According to PET-OMat-S (machine-learned potential), Cu₂NiAg (F4̄3m) (remark: without LO-TO splitting) has a highest zone-center phonon frequency of 221 cm-1.

At the PET-OMat-S (machine-learned potential) level, AlTaC2 (P3m1) (remark: without LO-TO splitting) shows a highest zone-center phonon frequency of 693 cm-1.

In experiments on unstrained GaSb (zinc blende, F-43m), the highest zone-centre phonon is 225.6 cm⁻¹ (Raman scattering). At the PET-OMAD-S+D3(BJ) (machine-learned potential) level, wurtzite GaSb (P63mc) (+1% biaxial strain in the (0001) plane, other dimensions held) (remark: without LO-TO splitting) shows a highest zone-center phonon frequency of 219 cm-1.

At the PBEsol level, ordered Zn₀.₅Cd₀.₅O (P4/mmm) ((100) plane strained biaxially by +3.6%) (remark: without LO-TO splitting) shows a highest zone-center phonon frequency of 410 cm-1.

As measured, unstrained WS2 (P63/mmc) has a highest zone-centre phonon of 438.3 cm⁻¹ (powder, 300 K, infrared reflectance). At the PBE+D3(BJ) level, WS₂ (P6₃/mmc) ((0001) plane strained biaxially by +0.8%) (remark: without LO-TO splitting) shows a highest zone-center phonon frequency of 434 cm-1.

According to PBEsol, ordered MgS₀.₅Se₀.₅ (R3̄m) (under biaxial strain of +2.4% in the (112̄0) plane, other dimensions fixed) (remark: without LO-TO splitting) has a highest zone-center phonon frequency of 330 cm-1.

At the PBE level, Zr₂CN (P4/mmm) (+3% [001] uniaxial strain, lateral dimensions fixed) (remark: without LO-TO splitting) shows a highest zone-center phonon frequency of 499 cm-1.

According to PBE, TiGeO₄ (Cmmm) (remark: without LO-TO splitting) has a highest zone-center phonon frequency of 772 cm-1.

At the PET-MAD-S 1.6 (machine-learned potential) level, ordered Hf₀.₅Zr₀.₅C (R3̄m) ((0001) plane strained biaxially by +2%) (remark: without LO-TO splitting) shows a highest zone-center phonon frequency of 645 cm-1.

At the PBE level, SrNi₂As₂ (I4/mmm) ((001) plane strained biaxially by +1%) (remark: without LO-TO splitting) shows a highest zone-center phonon frequency of 218 cm-1.

At the GFN1-xTB (tight binding) level, wurtzite AlP (under biaxial strain of -3.6% in the (112̄0) plane, other dimensions fixed) (remark: without LO-TO splitting) shows a highest zone-center phonon frequency of 425 cm-1.

According to PBEsol, SnC₂O₆ (C222) (remark: without LO-TO splitting) has a highest zone-center phonon frequency of 1164 cm-1.

At the SevenNet-0 (machine-learned potential) level, Pt3B (Pnma) (remark: without LO-TO splitting) shows a highest zone-center phonon frequency of 505 cm-1.

Experimentally, SiS2 (Ibam) has a highest zone-centre phonon of 630 cm⁻¹ (bulk chain structure of edge-sharing tetrahedra, Raman). At the PBE+D3(BJ) level, orthorhombic SiS₂ (remark: without LO-TO splitting) shows a highest zone-center phonon frequency of 612 cm-1.

According to SevenNet-l3i5 (machine-learned potential), Na₂TaSbO₆ (R3̄) (remark: without LO-TO splitting) has a highest zone-center phonon frequency of 864 cm-1.

According to PBEsol, TiGeC₂ (P6₃mc) ((0001) plane strained biaxially by +1.6%) (remark: without LO-TO splitting) has a highest zone-center phonon frequency of 746 cm-1.

According to PET-MAD-S 1.6+D3(BJ) (machine-learned potential), B₂NP (P6̄m2) (at a pressure of 3 GPa) (remark: without LO-TO splitting) has a highest zone-center phonon frequency of 1406 cm-1.

According to PET-OMAD-S (machine-learned potential), Li₂SnMoO₆ (R3̄) (remark: without LO-TO splitting) has a highest zone-center phonon frequency of 823 cm-1.

Measurements on In0.5Ga0.5P (alloy, F-43m) find a highest zone-centre phonon of 372 cm⁻¹ (infrared transmission). At the PET-OMAD-S (machine-learned potential) level, CuPt-ordered In₀.₅Ga₀.₅P (R3m) (remark: without LO-TO splitting) shows a highest zone-center phonon frequency of 345 cm-1.

Experiment gives unstrained ZrO2 (tetragonal, P42/nmc) a highest zone-centre phonon of 648 cm⁻¹ (powder, Raman spectroscopy). According to PBEsol, t-ZrO₂ (-1% [100] uniaxial strain) (remark: without LO-TO splitting) has a highest zone-center phonon frequency of 645 cm-1.

At the PBEsol level, BaFBr (P4/nmm) (on the lattice of SrFBr) (remark: without LO-TO splitting) shows a highest zone-center phonon frequency of 321 cm-1.

According to PET-MAD-S 1.6 (machine-learned potential), ordered Cs₀.₅K₀.₅F (P4/mmm) (remark: without LO-TO splitting) has a highest zone-center phonon frequency of 214 cm-1.

Experimentally, GaN (F-43m) has a highest zone-centre phonon of 552 cm⁻¹. According to PBE+D2, rocksalt GaN (Fm3̄m) (remark: without LO-TO splitting) has a highest zone-center phonon frequency of 234 cm-1.

At the Stillinger-Weber (force field) level, a sheet of WSSe (+2.4% biaxial strain in its plane) (remark: without LO-TO splitting) shows a highest zone-center phonon frequency of 483 cm-1.